DFT results

formula; space group; case; theory; volume [Å³ per atom]; observed
CoMo₃; No. 223; -; MS1; 14.4; -
Ag2CuSbSe4; I-42m; -; PET-MAD-S 1.6 (machine-learned potential); 25.8; -
Ni₃La₂Ge; No. 187; under biaxial strain of +1% in the (0001) plane; DFT (r2SCAN); 20.3; -
BaRuCoAs2; I-4m2; -; hybrid DFT (HSE06); 20.2; -
NbZr₂YO₈; No. 82; -; hybrid DFT (HSE06); 11.6; -
Ru2Si3; I4/mmm; -; MACE-MPA-0 (machine-learned potential); 12.8; Ru2Si3 (P-4c2): volume 13.47 Å³/atom (diffraction)
K₆OTe₂; No. 225; -; hybrid DFT (HSE06); 34.5; -
Ac₃K₂CsTe₆; No. 12; -; PET-MAD-S 1.6 (machine-learned potential); 42.5; -